Calculated properties

DFT (PBE) predicts that ScBiMn2O6 [R3] has a maximum local spin moment of 3.470 μB.

TASK gives BN [F-43m] a computed smallest valence-to-conduction band gap at the same k-point of 10.37 eV. Experimentally, BN (hexagonal (layered), P63/mmc) has a smallest direct gap of 6.42 eV (film, 300 K, photocurrent excitation spectroscopy).

GW (G0W0@PBE) gives Ba2CaMoO6 [Fm-3m] a computed smallest valence-to-conduction band gap at the same k-point of 3.610 eV.

DFT (PBE) gives a sheet of In3Al2GaSe6 (+0.75% uniaxial strain along a shortest lattice vector) (remark: doubtful) an ionization potential (IP) of 6.13 eV.